At the PET-MAD-S 1.6 (machine-learned potential) level, AuPd2In (P-3m1) (using the AuAg2In cell parameters) shows a K0 of 89 GPa.

According to PET-OMAD-S (machine-learned potential), CaMg7Ge4 (P-43m) has a K0 of 46 GPa.

According to DFT-PBEsol, ZrNi2Si2 (I4/mmm) has a K0 of 185 GPa.

At the DFT-PBEsol level, TiNbRu2 (P4/mmm) shows a K0 of 245 GPa.

In experiments on AgBr (Fm-3m), the bulk modulus is 40.6 GPa. According to PET-OMAD-S (machine-learned potential), rock-salt AgBr (Fm-3m) has a K0 of 51 GPa.

Experiment gives Al (Fm-3m) a bulk modulus of 70 GPa (typical value). According to DFT-PBEsol, Al has a K0 of 83 GPa.

At the PET-OMAD-S (machine-learned potential) level, K4Li4TeS3 (I4mm) shows a K0 of 25 GPa.

At the DFT-PBEsol level, ZrHfC2 (P4/mmm) (using the ZrTaC2 cell parameters) shows a K0 of 308 GPa.

According to DFT-PBEsol, SrCaMg4Sb4 (C2/m) has a K0 of 42 GPa.

According to MACE-MPA-0 (machine-learned potential), AuPd2Sn (P-6m2) has a K0 of 83 GPa.

At the PET-OMat-S (machine-learned potential) level, AuAg2In (P-6m2) shows a K0 of 74 GPa.

Measurements on Ir (Fm-3m) find a bulk modulus of 355 GPa. According to SevenNet-l3i5 (machine-learned potential), Ir has a K0 of 354 GPa.

According to DFT-PBEsol, CaAl2Si2-type BaCd2As2 has a K0 of 52 GPa.

As measured, InSb (zincblende, F-43m) has a bulk modulus of 47 GPa. According to DFT-PBEsol, rock salt InSb has a K0 of 57 GPa.

At the DFT-PBEsol level, VFe2Cd (Fm-3m) (remark: doubtful) shows a K0 of 167 GPa.

According to DFT-PBE, PdBe (Pm-3m) (on the lattice of PdCu) has a K0 of 65 GPa.

According to GFN1-xTB (tight binding), InAl2P2As (I-4m2) has a K0 of 68 GPa.

When Cu (Fm-3m) is measured, the bulk modulus is 140 GPa (293 K, soft). At the DFT-r2SCAN level, Cu shows a K0 of 163 GPa.

At the DFT-PBEsol level, Cs2HgO2 (I4/mmm) shows a K0 of 25 GPa.

According to PET-OMAD-S (machine-learned potential), TaNb3P4 (C2) has a K0 of 183 GPa.

At the PET-OMAD-S (machine-learned potential) level, MgCu2-type ScAl2 shows a K0 of 80 GPa.

According to DFT-PBEsol, BaMg2 (P6_3/mmc) has a K0 of 23 GPa.

As measured, GaAs (F-43m) has a bulk modulus of 78.4 GPa (zincblende). According to DFT-PBEsol, GaAs has a K0 of 70 GPa.

At the DFT-PBEsol level, TiTa2NbGe4 (I-4m2) shows a K0 of 152 GPa.

At the DFT-PBEsol level, γ-MgAgSb shows a K0 of 67 GPa.

In the lab, unstrained AlAs (zincblende, F-43m) shows a bulk modulus of 77 GPa. At the DFT-PBEsol level, AlAs (-1% strain applied along the [111] axis) shows a K0 of 74 GPa.

According to DFT-PBEsol, FeSi-type PtAl (at a pressure of 5 GPa) has a K0 of 227 GPa.

According to DFT-PBEsol, NbFeSb half-Heusler has a K0 of 184 GPa.

According to DFT-PBEsol, BaSr (Pm-3m) has a K0 of 11 GPa.

According to DFT-PBE, NiRhAl2 (P4/mmm) has a K0 of 175 GPa.

According to SevenNet-l3i5 (machine-learned potential), NaTaP2 (R-3m) has a K0 of 69 GPa.

At the DFT-PBEsol level, TiSiC2 (R3m) shows a K0 of 190 GPa.